With GGA-PBE, we obtain for RbKBrI in P4/mmm (+3.6% biaxial strain in the (001) plane) a lowest optical phonon at the zone centre (negative if imaginary) of 27.44 cm⁻¹, a mean electronic relative permittivity of 2.536, a long-wavelength refractive index (mean over directions) of 1.593 and a birefringence (extraordinary less ordinary index) of 0.009. With MACE-MPA-0 (machine-learned potential), we obtain for RuFeNiAl in F-43m (remark: without LO-TO splitting) a highest zone-center phonon of 309 cm⁻¹. Calculations on AgCoO2 in R-3m (+1.5% uniaxial strain along [0001], other dimensions held) with CHGNet 0.3.0+D3(BJ) (machine-learned potential) yield a lowest optical phonon at the zone centre (negative if imaginary) of 55.75 cm⁻¹. Calculations on 4H-SiC in P63mc (-2.4% biaxial strain in the (0001) plane) with GGA-PBEsol yield an electron effective mass of 0.34 electron masses. Experimentally, unstrained SiC (4H, P63mc) has an electron mass of 0.36 m_e (300 K). Calculations on Si5Ge2Sn3 in R3m (-3% biaxial strain in the (0001) plane) with GFN1-xTB (tight binding) yield an energy relative to the unstrained cell of 13.33 meV/atom and a mean in-plane stress, positive in tension of -2.193 GPa. With HSE06@PBE, we obtain for InGaAlN3 in P3m1 (+2.25% biaxial strain in the (0001) plane, other dimensions held) a theoretical smallest direct gap of 1.577 eV. Calculations on Ta2Nb4Se15 in Cm with rSCAN yield a theoretical smallest direct gap of 0.456 eV. With GGA-PBEsol, we obtain for CsCl-type RbBr in Pm-3m a density of 4.064 g/cm³, a mean distance to the nearest neighbour of 3.527 Å, a lattice constant a of 4.073 Å and a mean distance from the Rb site to its 8 nearest neighbours of 3.527 Å. In the lab, RbBr (Fm-3m) shows a density of 3.3 g/cm³ (initial density of shock-compression sample). With GGA-PBEsol, we obtain for a sheet of V3Se4S2 (on the lattice of Sn3Se4S2) a mean distance to the nearest neighbour of 2.409 Å, a height between the outermost atoms of 2.695 Å and a mean distance from the V site to its 6 nearest neighbours of 2.519 Å. Calculations on MgCO3 in R-3c (on the lattice of MgSiO3) with MACE-MPA-0 (machine-learned potential) yield a bulk modulus of 184 GPa. As measured, MgCO3 (calcite structure, R-3c) has a bulk modulus of 107 GPa (powder, 300 K, high-pressure energy-dispersive XRD). Calculations on Mo4Se4TeS3 in Cm (+1% uniaxial strain along [100]) with PET-OMAD-S+D3(BJ) (machine-learned potential) yield an energy relative to the unstrained cell of 0.451 meV/atom and a uniaxial stress, positive in tension of 0.751 GPa. With r2SCAN+D3(BJ)-ATM, we obtain for filled skutterudite LaRu4P12 (-1% uniaxial strain along [001]) a volume of 15 Å³ per atom. With PBE+D4, we obtain for NaLi2Bi3S6 in C2/m (+3% biaxial strain in the (010) plane) a volume of 23 Å³ per atom. With GGA-PBE, we obtain for In3PSb2 in I4/mmm (-0.8% uniaxial strain along [001]) a lattice constant a of 4.223 Å, a lattice constant c of 17.82 Å, a density of 6.465 g/cm³, a mean distance to the nearest neighbour of 2.845 Å, a shortest distance from P to its first shell of neighbours of 2.691 Å and a longest distance from P to its first shell of neighbours of 2.986 Å. With r²SCAN, we obtain for ZnSnCd2O4 in I4mm (on the lattice of ZnSnGe2O4) a density of states within about 0.2 eV of the Fermi level of 0.176 states/eV per atom. Calculations on Zn6SnGe in Pmm2 with GGA-PBEsol yield a density of states within about 0.2 eV of the Fermi level of 0.323 states/eV per atom. Calculations on AgW2O6 in Fm-3m with PET-OMAD-S (machine-learned potential) yield a volume of 13 Å³ per atom. With CHGNet 0.3.0 (machine-learned potential), we obtain for AgNa4Cl5 in Immm (-4.5% biaxial strain in the (001) plane, other dimensions held) an energy relative to the unstrained cell of 17.64 meV/atom and a mean in-plane stress, positive in tension of -3.123 GPa. Calculations on WS2 in P6_3/mmc with PET-MAD-S 1.6+D3(BJ) (machine-learned potential) (remark: without LO-TO splitting) yield a highest zone-center phonon of 425 cm⁻¹. In experiments on it, the highest zone-centre phonon is 438.3 cm⁻¹ (powder, 300 K, infrared reflectance). With r²SCAN, we obtain for CuAu-ordered CuInS2 in P-4m2 (-1% uniaxial strain along [100]) an energy relative to the unstrained cell of 0.550 meV/atom and a uniaxial stress, positive in tension of -0.834 GPa. Calculations on PbSi4C3Ge2 in P3m1 with GGA-PBEsol yield a volume of 15 Å³ per atom. Calculations on cubic antiperovskite Na3OCl with HSE06@PBE yield a theoretical smallest direct gap of 3.669 eV. Calculations on Pt2Pd2GeSi3 in Pm (-2.4% biaxial strain in the (001) plane, other dimensions held) with GGA-PBEsol yield a mean distance to the nearest neighbour of 2.409 Å, a shortest distance from Ge to its first shell of neighbours of 2.453 Å and a longest distance from Ge to its first shell of neighbours of 2.782 Å. Calculations on Zn2SeTe in P3m1 with PET-OMat-S (machine-learned potential) (remark: without LO-TO splitting) yield a highest zone-center phonon of 197 cm⁻¹.